At the evGW0@PBEsol level, PbGe4O9 [C2] shows a computed minimum direct band gap of 5.573 eV. According to HSE12s, CaAg6Ge2 [P4/mmm] (+1% biaxial strain in the (001) plane) has a computed band gap of 0.00 eV. At the rev-vdW-DF2 level, RbMnP [P4/nmm, No. 129] (remark: doubtful: this method may have relaxed the cell to another structure than the given one) shows a D$_{calc}$ of 3.359 g/cm3, a mean nearest-neighbor separation of 2.680 Å, a unit-cell parameter a of 3.919 Å, a c of 11.03 Å and a mean distance d$_{avg}$ of the 4 nearest atoms from the P site of 2.331 Å. As measured, it has a = 4.266 Å (powder, 12.5 K, neutron diffraction). According to LDA (VWN), MgZnO2 [Pna21] has a computed band gap of 2.12 eV. As measured, Mg0.5Zn0.5O (alloy) has a band gap of 4.5 eV (film). According to HSE06+D3, SiHBr$_{3}$ [P6$_{3}$, No. 173] (at a pressure of 4 GPa) has a cell volume per atom of 23.4 A^3/atom. At the r2SCAN meta-GGA level, ordered Hf$_{0.5}$Zr$_{0.5}$IrCoIn [P-4m2, No. 115] (under biaxial strain of -1.6% in the (001) plane) shows a total magnetic moment per atom of 0.26 Bohr magnetons per atom. At the CHGNet 0.3.0+D3(BJ) (machine-learned potential) level, C$_{31}$H$_{27}$NO [P1, No. 1] (under biaxial strain of +1.2% in the (100) plane) shows a cell volume per atom of 8.8 A^3/atom. Experiment gives unstrained C31H27NO (P1) a volume of 9.54 Å³/atom (293 K, diffraction). According to HISS, Sc$_{3}$UCo$_{6}$Ge$_{2}$ [P3m1, No. 156] (under biaxial strain of +3% in the (0001) plane) has an average DOS within approximately ±0.4 eV of the Fermi level of 0.432 states/eV per atom, a strain energy of 14.51 meV atom⁻¹ and an average in-plane stress (σ$_{xx}$ + σ$_{yy}$)/2 (tensile > 0) of 6.542 GPa. According to r2SCAN+rVV10, Mg2MnIBr5 [Cm] (spins alternating (010) planes) has a cell volume per atom of 28.1 A^3/atom. According to DFT (PBEsol), In4GaAs3P2 [Imm2] has an average DOS within approximately ±0.2 eV of the Fermi level of 0.540 states/eV per atom. According to r2SCAN meta-GGA, Fe$_{5}$Hg [Cmmm, No. 65] has a total magnetic moment per atom of 2.31 Bohr magnetons per atom. At the MACE-MPA-0 (machine-learned potential) level, TiVAs [P-62m, No. 189] shows a wavenumber of the lowest-lying optical phonon at the Brillouin zone centre (negative if imaginary) of 121.8 cm⁻¹. According to HSE06@PBE, ordered Si$_{0.5}$Ge$_{0.3}$Sn$_{0.2}$ [Cm, No. 8] has a computed minimum direct band gap of 0.882 eV. At the r2SCAN+rVV10 level, HfNb$_{4}$Se$_{7}$Te$_{3}$ [P3m1, No. 156] shows a D$_{calc}$ of 6.791 g/cm3, a mean nearest-neighbor separation of 2.656 Å, a unit-cell parameter a of 3.602 Å, a c of 32.32 Å and a mean distance d$_{avg}$ of the 6 nearest atoms from the Nb site of 2.686 Å. According to DFT (PBEsol), GeCO$_{4}$ [I-4, No. 82] has a formation enthalpy of -1.36 eV/atom. At the r2SCANh level, CsRbPdSe$_{2}$ [C2/m, No. 12] (C2/m ordering, 36% unlike pairs) shows a computed band gap of 1.79 eV.